With PBE+D3(BJ), we obtain for In2GaSe2S in Cm, monoclinic a calculated smallest direct gap of 0.627 eV.
With GGA-PBE, we obtain for the (010) surface of ordered In0.5Ga0.5N in Pmc2_1, orthorhombic (5.9 Å slab) a calculated smallest direct gap of 0.927 eV. In the lab, In0.5Ga0.5N (alloy, wurtzite, P63mc) shows a band gap of 1.75 eV (film, 295 K, optical absorption).
With HSE06@PBE, we obtain for In5GaSe6 in Cm a calculated smallest direct gap of 1.065 eV.
With GGA-PBE, we obtain for orthorhombic FeS2 a calculated smallest direct gap of 1.173 eV.
Calculations on a (001) thin film of HfO2 (approximately 8 Å thick, with Zr on the outermost Hf sites) with GGA-PBEsol yield a calculated smallest direct gap of 3.068 eV.
Calculations on the (11-20) surface of Al2O3 in R-3 (9.6 Å film) with LDA yield a calculated smallest direct gap of 3.624 eV. Measurements on bulk Al2O3 (α, R-3c) find a band gap of 8.8 eV (300 K).
Calculations on Sb2SSeTe in R3m, rhombohedral with HSE03 yield a calculated smallest direct gap of 0.910 eV.
Calculations on the (001) surface of MgO in Fm-3m, cubic (12.8 Å slab) with HSE06@PBE yield a calculated smallest direct gap of 5.123 eV. In the lab, bulk MgO (rock-salt, Fm-3m) shows a band gap of 7.8 eV (approximate).
Calculations on KI in Pm-3m with PBE0@PBE yield a calculated smallest direct gap of 5.259 eV. When KI (rocksalt, Fm-3m) is measured, the band gap is 6.3 eV (80 K, direct, Γ15(3/2)-Γ1 interband threshold, optical absorption).
Calculations on the (001) surface of rutile SnO2 (8.0 Å slab) with PBE0@PBE yield a calculated smallest direct gap of 2.893 eV. In experiments on bulk SnO2 (P42/mnm), the band gap is 3.6 eV (300 K, optical).
Calculations on Cd2ZnS2Se in Cm, monoclinic with HSE06@PBE yield a calculated smallest direct gap of 2.055 eV.
With GLLB-SC, we obtain for γ-Y2Si2O7 a calculated smallest direct gap of 8.993 eV.
Calculations on the (11-20) surface of In2PSb in P3m1 (6.7 Å film) with revPBE+D3(BJ) yield a calculated smallest direct gap of 1.161 eV.
With HSE, we obtain for the (110) surface of ordered K0.5Na0.5H in P4/mmm, tetragonal (15.4 Å slab) a calculated smallest direct gap of 3.939 eV.
Calculations on the (11-20) surface of CaZn2AsSb in P3m1 (8.5 Å film) with r²SCAN yield a calculated smallest direct gap of 1.069 eV.
With BLYP, we obtain for ordered Sc0.75Al0.25N in C2/m, monoclinic a calculated smallest direct gap of 1.428 eV.